| Compound | Symmetry | System | Theory | Remark | Result | measured |
|---|---|---|---|---|---|---|
| yttrium oxide (Y4O) | #221 | neutral missing oxygen atom, 35-atom simulation cell, Y-rich chemical potentials | TM | doubtful: it includes the strain energy of another functional's geometry | formation enthalpy -0.10 eV | - |
| ordered Sc3In0.5Ga0.5 | #123 | neutral missing gallium atom, 32-atom cell, μ_i = μ_i(pure element) | rMS-RPBEl | doubtful: it includes the strain energy of another functional's geometry | formation enthalpy 3.64 eV | - |
| yttrium aluminum carbide (YAlC) | #63 | (110) facet, film thickness 9.7 Å | rMS-RPBEl | - | workfunction 2.93 eV | - |
| tantalum titanium oxide (TaTi2O6) | #162 | - | HSE06 | - | calculated bandgap energy 0.00 eV | - |
| Nb2Fe3Co | R-3m | Pd substituting for Co, 1 in 4 | SevenNet-0 (machine-learned potential) | - | ΔE_sub 0.19 eV | - |
| A15 InNb3 | - | - | HSEsol | - | density of states N(E) averaged over approximately E_F ± 0.4 eV 1.038 states/eV per atom | - |
| ordered Ga0.25Al0.75Sb | #25 | arsenic-for-antimony substitution (next to 3 Al and 1 Ga), 1/16 substitution | HSE06 | - | calculated largest gap near E_F 1.421 eV; calculated highest occupied to lowest unoccupied eigenvalue gap 1.421 eV | - |
| GaAl4AsSb4 | R3m | (11-20) surface, 4.3 Å film | HSE06 | - | calculated bandgap energy 2.09 eV | - |
| ordered In0.125Ga0.875Te0.375Se0.625 | #156 | aluminum-for-gallium substitution (site 3 of 7), 1/21 substitution | HSE06+D3(BJ) | - | calculated largest gap near E_F 1.120 eV; calculated highest occupied to lowest unoccupied eigenvalue gap 1.120 eV | - |
| θ-Al2O3 | C2/m | P substituting for O (site 1 of 3), 1 in 36 | PBEsol | - | net spin magnetization integrated over the cell 1 μB; maximum site-projected spin moment 0.348 μB | - |
| ZrPd2Si2 | Cmc21 | (010) surface, 11.2 Å film | PBEsol | - | surface energy σ 2.06 J m-2 | - |
| iron boride (Fe3B2) | #127 | - | PET-OMat-S (machine-learned potential) | - | volume per atom 8.7 Å³/atom | - |
| AsPdS | #198 | (001) facet, film thickness 8.9 Å | sX-LDA | doubtful: this k-mesh is coarse for a metal | workfunction 5.52 eV | - |
| Au14CuIn intermetallic | #38 | neutral missing gold atom (site 4 of 7), 32-atom cell, μ_i = μ_i(pure element) | PBEsol | - | formation enthalpy 0.47 eV | - |
| PRbS3 | #71 | (110) facet, film thickness 21.4 Å | r²SCAN | - | ionization energy 5.36 eV | - |
| AgNbSeS2 | Cmc21 | - | PET-OMAD-S (machine-learned potential) | - | ΔH_f -0.68 eV/atom | - |
| orthorhombic CsIO4 | - | (001) facet, film thickness 7.2 Å | HSE06 | - | mean nearest-neighbor separation 1.983 Å; slab thickness between the outermost nuclei 5.276 Å; smallest interatomic separation 1.762 Å | - |
| Mn2IrNi3Ga2 intermetallic | #115 | - | PBEsol | - | density of states N(E) averaged over approximately E_F ± 0.4 eV 0.615 states/eV per atom; spin polarization ratio near the Fermi energy 17.81 %; maximum site-projected spin moment 3.229 μB | - |
| barium tin chloride (Ba3SnCl2) | - | (010)-oriented slab, about 10 Å thick, orientation given in the ordered crystal's axes, with calcium in place of the outermost barium | HSE06 | - | ionization energy 3.17 eV | - |
| rhombohedral Ba2BiO6Ta | - | niobium-for-barium substitution, 1/6 substitution | HSE06 | - | calculated largest gap near E_F 1.259 eV; calculated highest occupied to lowest unoccupied eigenvalue gap 0.898 eV; net spin magnetization integrated over the cell 1 μB; maximum site-projected spin moment 0.153 μB | Ba2BiO6Ta (R-3): band gap = 3.2 eV (film, 40 nm, optical absorption) |
| Sc3Pd2Ni intermetallic | #123 | cobalt-for-palladium substitution, 1/8 substitution | PBEsol | - | density of states N(E) averaged over approximately E_F ± 0.4 eV 0.689 states/eV per atom | - |
| ordered W0.25Mo0.75S0.25Te1.75 | #8 | neutral missing tellurium atom (site 1 of 7), 24-atom cell, μ_i = μ_i(pure element) | PET-OMat-S (machine-learned potential) | doubtful: it includes the strain energy of another functional's geometry | formation enthalpy 2.58 eV | - |
| orthorhombic P2Si | #62 | 2D form, N = 3 layers | EV93 | - | ionization energy 5.37 eV | - |
| V2Pt9Zn intermetallic | #123 | - | r²SCAN | - | lattice parameter a 3.887 Å; cell parameter along the c axis 11.71 Å | - |